Computed values

GGA-PBEsol run on Fe₂Co₉Pd (P3m1), uniaxial strain ε = -1% along [0001] (remark: doubtful) finished: density of states within about 0.4 eV of the Fermi level = 1.128 states/eV per atom, spin polarisation near the Fermi level = -37.26 %
GAM run on Sr₃RuFe₂O₉ (P3̄m1), +1% biaxial strain parallel to (112̄0) finished: density of states within about 0.4 eV of the Fermi level = 0.303 states/eV per atom, spin polarisation near the Fermi level = 30.03 %, largest spin moment on one atom = 3.525 μB
HSEsol run on ordered Pd₅Se₀.₅S₃.₅ (P1) finished: density of states within about 0.4 eV of the Fermi level = 0.318 states/eV per atom
GGA-PBEsol run on NiSi (C2) finished: density of states within about 0.4 eV of the Fermi level = 0.409 states/eV per atom, energy relative to the Pmmn order = 180.3 meV/atom
GGA-PBEsol run on HfZr2Pd4Ge2Si2 (Immm) finished: density of states within about 0.4 eV of the Fermi level = 0.359 states/eV per atom, shear modulus (Hill average) = 84.01 GPa, Young's modulus (Hill average) = 217.1 GPa, Poisson's ratio (Hill average) = 0.292, longitudinal speed of sound in a polycrystal = 5.563 km/s, transverse speed of sound in a polycrystal = 3.016 km/s
HSE run on Sc₄CSeS₂ (F222) finished: density of states within about 0.4 eV of the Fermi level = 0.306 states/eV per atom
r²SCAN run on HfNi6Ge6 (P6/mmm) finished: density of states within about 0.4 eV of the Fermi level = 0.550 states/eV per atom, shear modulus (Hill average) = 70.23 GPa, Young's modulus (Hill average) = 184.9 GPa, elastic constant C11 = 237.5 GPa, elastic constant C12 = 120.8 GPa, elastic constant C13 = 107.8 GPa
r2SCAN+D3(BJ)+SOC run on Ba₂Nb₅O₉ (P4/mmm), +1.5% biaxial strain parallel to (100) finished: density of states within about 0.4 eV of the Fermi level = 0.180 states/eV per atom, energy relative to the unstrained cell = 7.655 meV/atom, mean in-plane stress, positive in tension = 5.954 GPa
HSE run on Au8In2SnPbSb4 (Cmmm), +4.5% shear strain between [100] and [010] finished: density of states within about 0.4 eV of the Fermi level = 0.376 states/eV per atom, energy relative to the unstrained cell = -0.429 meV/atom, shear stress = -0.101 GPa
r²SCAN run on HfV₂N₃ (P2₁/m) finished: density of states within about 0.4 eV of the Fermi level = 0.361 states/eV per atom
r²SCAN run on Ba₄NiBiO₈ (Cmmm), uniaxial strain ε = +4.5% along [001] finished: density of states within about 0.4 eV of the Fermi level = 0.170 states/eV per atom, energy relative to the unstrained cell = 14.00 meV/atom, uniaxial stress, positive in tension = 6.267 GPa
GGA-PBEsol run on ordered LaCoSi₀.₅Ge₀.₅P (P2₁/m), FM finished: density of states within about 0.4 eV of the Fermi level = 0.622 states/eV per atom, largest spin moment on one atom = 0.000 μB
DFT-LDA run on PbGe14Si (P3m1) finished: density of states within about 0.4 eV of the Fermi level = 0.126 states/eV per atom
r²SCAN run on Ru₂Co₃Si₁₀ (R3̄m) finished: density of states within about 0.4 eV of the Fermi level = 0.367 states/eV per atom
HSE run on Hf2Nb3MoN6 (Amm2), -3% biaxial strain in the (001) plane finished: density of states within about 0.4 eV of the Fermi level = 0.259 states/eV per atom, energy relative to the unstrained cell = 43.46 meV/atom, mean in-plane stress, positive in tension = -22.58 GPa
HSE run on Nb₃VAu₂ (P1̄) finished: density of states within about 0.4 eV of the Fermi level = 0.516 states/eV per atom
vdW-DF-C09 run on paramontroseite vanadium dioxide (Pnma) finished: density of states within about 0.4 eV of the Fermi level = 0.515 states/eV per atom, spin polarisation near the Fermi level = 88.79 %, largest spin moment on one atom = 1.003 μB
r²SCAN run on ordered CaNiSi₀.₇₅Ge₀.₂₅ (R3), +1.5% biaxial strain parallel to (0001) finished: density of states within about 0.4 eV of the Fermi level = 0.350 states/eV per atom, energy relative to the unstrained cell = 3.695 meV/atom, mean in-plane stress, positive in tension = 1.978 GPa
GGA-PBEsol run on Lu₂Co₃NiSi₄ (Ibam), Ibam atomic arrangement with 50% mixed pairs finished: density of states within about 0.4 eV of the Fermi level = 0.638 states/eV per atom, energy relative to the C222 order = 1.392 meV/atom
GGA-PBEsol run on Au3AgBi2In2 (Pmm2) finished: density of states within about 0.4 eV of the Fermi level = 0.388 states/eV per atom, energy relative to the Pmmm order = -34.22 meV/atom
GGA-PBEsol run on ReNiSn (P4/nmm) (remark: doubtful) finished: density of states within about 0.4 eV of the Fermi level = 0.757 states/eV per atom, energy relative to the F-43m order = -94.16 meV/atom
rev-vdW-DF2 run on VSeS (Pm), on the lattice of TaSeS finished: density of states within about 0.4 eV of the Fermi level = 0.625 states/eV per atom, spin polarisation near the Fermi level = 3.23 %, largest spin moment on one atom = 0.862 μB
WC run on Y₅O₇ (C2/m), under uniaxial strain of +4.5% in the [010] direction, other dimensions fixed finished: density of states within about 0.4 eV of the Fermi level = 0.168 states/eV per atom
r²SCAN run on GeFe₂O₄ (Fd3̄m) finished: density of states within about 0.4 eV of the Fermi level = 0.370 states/eV per atom, spin polarisation near the Fermi level = -98.85 %, largest spin moment on one atom = 3.636 μB; vs experimental value: ordered moment = 3 μB (for Fe, give or take 0.1, in a non-coplanar order with six propagation vectors, by neutron diffraction, on a single crystal)
rev-vdW-DF2 run on VMn3Te8 (R-3m) finished: density of states within about 0.4 eV of the Fermi level = 0.632 states/eV per atom, spin polarisation near the Fermi level = 11.70 %, largest spin moment on one atom = 2.986 μB
DFT-LDA run on PtNi₂Al₃ (P4/mmm), constrained to the MnNi₂Al₃ lattice finished: density of states within about 0.4 eV of the Fermi level = 0.407 states/eV per atom
GGA-PBEsol run on WCo₂Rh (I4/mmm), pressure: 5 GPa finished: density of states within about 0.4 eV of the Fermi level = 1.466 states/eV per atom, largest spin moment on one atom = 0.588 μB
r²SCAN run on Mn₂CoSi₃ (Cmmm), uniaxial strain ε = +3% along [100] (remark: doubtful: the average over energy may be far from the value at the Fermi level itself, and can even change the other way) finished: density of states within about 0.4 eV of the Fermi level = 0.373 states/eV per atom
r²SCAN run on MgAu₄As₂ (P4₂/mnm) (remark: doubtful: it relaxed to a cell whose proportions differ from the given one's by over 8%) finished: density of states within about 0.4 eV of the Fermi level = 0.167 states/eV per atom
r²SCAN run on CrPt5 (Pm), +2.4% uniaxial strain along [010], other dimensions held finished: density of states within about 0.4 eV of the Fermi level = 1.115 states/eV per atom, largest spin moment on one atom = 3.188 μB
GGA-PBEsol run on NbTaCo10 (P312), at 1.5 GPa finished: density of states within about 0.4 eV of the Fermi level = 1.309 states/eV per atom, spin polarisation near the Fermi level = -30.85 %, largest spin moment on one atom = 1.081 μB
r²SCAN run on ordered WVS₂.₅Te₁.₅ (Pm), -2.25% biaxial strain parallel to (100) finished: density of states within about 0.4 eV of the Fermi level = 0.507 states/eV per atom